LiIn (Fd-3m): theory against experiment

Lattice constant a. Calculations give 6.794 Å with r2SCAN+rVV10, 6.801 Å with PBE0, 6.816 Å with HSE06 hybrid DFT, 6.874 Å with DFT (PBE), 7.136 Å with vdW-DF2, 6.951 Å with BEEF-vdW, 7 Å with RPBE, 6.818 Å with r2SCAN meta-GGA, 6.836 Å with optB86b-vdW, 6.747 Å with HSEsol, 6.981 Å with revPBE, 6.778 Å with DFT (PBEsol), 6.669 Å with DFT-LDA and 6.636 Å with HSE06+D3. In the lab it is 6.792 Å (Zintl phase).

C12. Calculations give 31 GPa with B3LYP, 32.3 GPa with DFT (PBE), 30.9 GPa with SCAN, 40.4 GPa with DFT-LDA, 34.5 GPa with vdW-DF-cx, 36.3 GPa with PBE0, 36.1 GPa with DFT (PBEsol), 33.1 GPa with optB88-vdW, 34.7 GPa with r2SCAN0, 34.6 GPa with r2SCAN meta-GGA, 37.2 GPa with MS2, 42.3 GPa with HSE06+D3, 36.2 GPa with r2SCAN+rVV10 and 34.6 GPa with HSE06 hybrid DFT. In the lab it is 41.69 GPa (single crystal, 293 K, ultrasonic).

Bulk modulus. Calculations give 39.4 GPa with MS2, 42.8 GPa with HSEsol, 42 GPa with revPBE+D3, 42 GPa with PBE0, 39.7 GPa with HSE06 hybrid DFT, 49.2 GPa with HSE06+D3, 43.8 GPa with DFT-LDA, 33.1 GPa with DFT (PBE), 38 GPa with DFT (PBEsol), 42.1 GPa with r2SCANh, 34.5 GPa with rev-vdW-DF2, 33.4 GPa with optB88-vdW, 40.8 GPa with r2SCAN+D4 and 39 GPa with r2SCAN meta-GGA. Experiment gives 39 GPa (NaTl type) and 47 GPa.

Volume. Calculations give 19.66 Å³/atom with PBE0, 20.49 Å³/atom with PET-OMat-S (machine-learned potential), 19.44 Å³/atom with r2SCAN0, 19.79 Å³/atom with HSE06 hybrid DFT, 22.71 Å³/atom with vdW-DF2, 19.43 Å³/atom with PBEsol+SOC, 19.33 Å³/atom with r2SCAN+D3, 19.88 Å³/atom with r2SCAN meta-GGA, 20.93 Å³/atom with rVV10, 20.49 Å³/atom with DFT (PBE), 19.55 Å³/atom with SCAN, 21.16 Å³/atom with RPBE, 18.55 Å³/atom with DFT-LDA and 19.46 Å³/atom with DFT (PBEsol). Experiment gives 19.53 Å³/atom (diffraction).